Task: estimate the HSE06@PBE result for ReSSe (space group P-1, triclinic).
Answer: calculated band gap 1.71 eV
Measurements on ReSSe (alloy, P-1) find an optical gap of 1.39 eV (exciton peak in optical absorption).

Task: estimate the WC result for Ta2Nb3C2N3 (space group Amm2, orthorhombic) (+2% isotropic strain within the (001) plane).
Answer: density of states N(E) averaged over approximately EF ± 0.2 eV 0.510 states/eV per atom

Task: estimate the PET-MAD-S 1.6 (machine-learned potential) result for NaLiGa8 (space group C2/m, monoclinic).
Answer: enthalpy of formation -0.18 eV atom⁻¹

Q: What does DFT (PBE) give for Be2NiAgAl2 (space group Pm, monoclinic) (pressurized to 12 GPa)?
A: The cell length a is 4.855 angstrom, the length of lattice vector b is 5.116 angstrom, the c is 6.247 angstrom, the ρ is 5.441 g/cm³ and the mean distance to the closest neighbouring atom is 2.222 angstrom.

Q: What does DFT (LDA) give for half-Heusler ZrCoBi (under biaxial strain of +4.5% in the (110) plane, other dimensions fixed)?
A: The harmonic average of the effective mass of holes over crystal directions is 0.358 m0.

Task: estimate the PBE0 result for LaScB2O6 (space group R-3, rhombohedral) (under uniaxial strain of +1.5% in the [11-20] direction, other dimensions fixed).
Answer: calculated band gap 7.40 eV

Q: What does PBE+D3(BJ) give for PbZnSnS4 (space group R3m, rhombohedral) (at the lattice parameters of PbZnGeS4)?
A: The mean distance to the closest neighbouring atom is 2.480 angstrom and the avg. NN distance at the Sn site (6 neighbors) is 2.584 angstrom.

Task: estimate the DFT (PBE) result for CaPtCdSn (space group Amm2, orthorhombic) (+1.5% isotropic strain within the (010) plane).
Answer: density of states N(E) averaged over approximately EF ± 0.2 eV 0.355 states/eV per atom

Q: What does DFT (PBEsol) give for InGa2AlO6 (space group Cm) (+0.75% biaxial strain in the (010) plane)?
A: The strain energy per atom is 1.063 meV/atom and the mean in-plane stress σ∥ (positive = tensile) is 2.376 GPa.

Q: What does DFT (PBE) give for tungsten mononitride (space group P6_3mc, hexagonal) (remark: doubtful: it includes the strain energy of another functional's geometry)?
A: The enthalpy of formation is -0.07 eV atom⁻¹.
Experimentally, WN (δ, WC-type, P-6m2) has a formation enthalpy of -24.5 kJ/mol (298 K).

Task: estimate the PET-OMat-S (machine-learned potential) result for ZnTiCO (space group R3m, rhombohedral).
Answer: lowest ω_opt(Γ) (< 0 if imaginary) 135.1 cm⁻¹

Q: What does DFT (PBE) give for NaNdS2 (space group R-3m) (-1% biaxial strain in the (0001) plane)?
A: The strain perpendicular to the (0001) plane is 0.797 %.